First-principles data

When FePt (Pm-3m) is calculated with r2SCAN (remark: not the ground state), the magnetic moment is 1.80 μB/atom. When FePt (P4/mmm) is measured, the saturation moment per atom is 1.7 μB (magnetization).

When the Fe-Co compound FeCo₂ (C2/m) (+3% (001) biaxial strain, out-of-plane dimension fixed) is calculated with PBEsol, the magnetic moment is 1.96 μB/atom.

We ran LAK on the strontium vanadium tin sulfide Sr₂VSnS₆ (P-3m1) (6 GPa) and found that its magnetic moment is 0.10 μB/atom.

We ran LDA on FePt2Ni (P4/mmm) and found that its magnetic moment is 1.14 μB/atom.